With r²SCAN+D3(BJ), we obtain for Zr2TaSe4Te2 (C2/m) a lowest zone-centre optic mode frequency (negative when imaginary) of 58.68 cm⁻¹.
With LDA, we obtain for tetragonal TiTaMo₂Ge₂ (P4mm) a V/N of 15.6 Å³ per atom.
With r2SCAN, we obtain for rhombohedral ordered Ti₀.₅Hf₀.₅N (R3̄m) a theoretical density of 9.954 g/cm3, an average nearest-neighbor distance of 2.186 Å, a lattice parameter a of 3.118 Å, a cell length c of 15.12 Å and an average nearest-neighbor distance at the 6-coordinate Ti site of 2.175 Å.
With PBEsol, we obtain for hexagonal Ba₂Ga₃Si (P6/mmm) a near-Fermi-level density of states (DOS, window half-width ≈ 0.4 eV) of 0.515 states/eV per atom.
Calculations on rhombohedral RhIr₂Al₄ (R3̄m) (using the RhCo₂Al₄ cell parameters) with PBEsol yield a near-Fermi-level density of states (DOS, window half-width ≈ 0.2 eV) of 0.380 states/eV per atom.
With r2SCAN, we obtain for trigonal ordered In₀.₅Al₀.₅N (P3m1) (uniaxially strained by +1.5% along [0001]) a mean ε_trans of -0.384 %.
Calculations on Na3AgBr3I (Cm) with r2SCAN yield a CBM effective mass of 0.38 m0.
With PBEsol, we obtain for tetragonal ordered Cd₀.₂₅Zn₀.₇₅Se (P4̄m2) ((110) plane strained biaxially by -0.75%) a V/N of 23.6 Å³ per atom.
With MS-B86bl, we obtain for tetragonal RbKO (P4₂/mmc) a V/N of 25.9 Å³ per atom.
With r2SCAN, we obtain for SnPbGe2 (Pmc21) a lowest zone-centre optic mode frequency (negative when imaginary) of 28.81 cm⁻¹.
Calculations on V3S5Se (P3m1) with r²SCAN+D3(BJ) yield a V/N of 17.8 Å³ per atom.
With PBEsol, we obtain for cubic YGdAl₄ (F4̄3m) a magnetization M of 1.26 μ_B/atom.
With PET-OMAD-S (machine-learned potential), we obtain for tetragonal ordered CaS₀.₂₅Se₀.₇₅ (P4/mmm) (remark: without LO-TO splitting) a highest-frequency Γ mode without LO–TO splitting of 260 cm⁻¹.
With HSE06+D3(BJ), we obtain for trigonal ordered HfS₀.₆SeTe₀.₄ (P3m1) ((0001) plane strained biaxially by +4.5%) a calculated band gap E_g of 0.62 eV.
Calculations on tetragonal MoNi₆In (P4/mmm) with LDA yield a V/N of 11.6 Å³ per atom.
Calculations on InSb3N2As2 (P3m1) with LDA (remark: doubtful: it relaxed to a cell whose proportions differ from the given one's by over 8%) yield a heat of formation of 0.37 eV atom⁻¹.
Calculations on Ta4Cr3 (P6/mmm) with PBEsol yield a lowest zone-centre optic mode frequency (negative when imaginary) of 113.3 cm⁻¹.
Calculations on Cs4Au2SbP (Amm2) with PET-OMat-S (machine-learned potential) yield a heat of formation of -0.51 eV atom⁻¹.
With PBEsol+SOC, we obtain for tetragonal Zr₂Sn (I4/mmm) a calculated band gap E_g of 0.00 eV.
Calculations on Na3NbS2Se2 (Fmm2) with r²SCANh yield a V/N of 24.5 Å³ per atom.
Calculations on kesterite Ag₂ZnSiS₄ with HSE06 yield a CBM effective mass of 0.23 m0.
With SevenNet-l3i5 (machine-learned potential), we obtain for Hf4O2AsTe (P-6m2) (remark: doubtful: it relaxed to a cell whose proportions differ from the given one's by over 8%; without LO-TO splitting) a highest-frequency Γ mode without LO–TO splitting of 299 cm⁻¹.
Calculations on Ga5AlN6 (P3m1) with SG4 yield an average high-frequency dielectric constant of 5.722, an orientationally averaged refractive index in the long-wavelength limit of 2.392 and a signed birefringence (n_ε − n_ω) of -0.007.
With MACE-MPA-0 (machine-learned potential), we obtain for tetragonal AgIn (P4/nmm) (remark: doubtful: it relaxed to a cell whose proportions differ from the given one's by over 8%) a heat of formation of 0.01 eV atom⁻¹.
Calculations on LuTaO4 (Cmc21) with r2SCAN yield a lowest zone-centre optic mode frequency (negative when imaginary) of 67.61 cm⁻¹, an average high-frequency dielectric constant of 4.415 and an orientationally averaged refractive index in the long-wavelength limit of 2.101. In experiments on LuTaO4 (M'-type fergusonite, P2/a, P2/c), the electronic permittivity is 4.18 (ceramic, 300 K, infrared reflectivity fit).
Calculations on cubic MgTiIrZn (F4̄3m) with r2SCAN (remark: without LO-TO splitting) yield a highest-frequency Γ mode without LO–TO splitting of 317 cm⁻¹.
Calculations on VMn2 (I4/mmm) with PET-OMat-S (machine-learned potential) yield a V/N of 11.6 Å³ per atom.
With PBEsol+DMFT, we obtain for cubic TiV₂Ru (F4̄3m) (at p = 9 GPa) a largest long-lived d-shell local moment in the paramagnetic state of 0.555 Bohr magnetons, a largest instantaneous d-shell magnetic moment of 1.985 Bohr magnetons and a quasiparticle mass renormalization of 1.370.
With PET-OMat-S (machine-learned potential), we obtain for tetragonal InScAl₂Sb₄ (I4̄) (remark: without LO-TO splitting) a highest-frequency Γ mode without LO–TO splitting of 287 cm⁻¹.
Calculations on monoclinic ordered In₀.₅Al₀.₂₅Ga₀.₂₅Te₀.₂₅Se₀.₇₅ (Cm) with PBEsol yield a speed of sound (shear waves, polycrystal) of 1.689 km/s and an elastic Debye temperature θ_D of 186.4 K.
With HSE06, we obtain for tetragonal Sr₄MgO₅ (I4/mmm) a calculated band gap E_g of 4.64 eV.
Calculations on rhombohedral antimony ((101̄0) plane strained biaxially by +1.5%) with PET-OMAD-S (machine-learned potential) (remark: without LO-TO splitting) yield a highest-frequency Γ mode without LO–TO splitting of 138 cm⁻¹. In experiments on Sb (R-3m), the highest zone-centre phonon is 150 cm⁻¹ (at room temperature, by Raman spectroscopy, on crystalline antimony of 99.999% purity).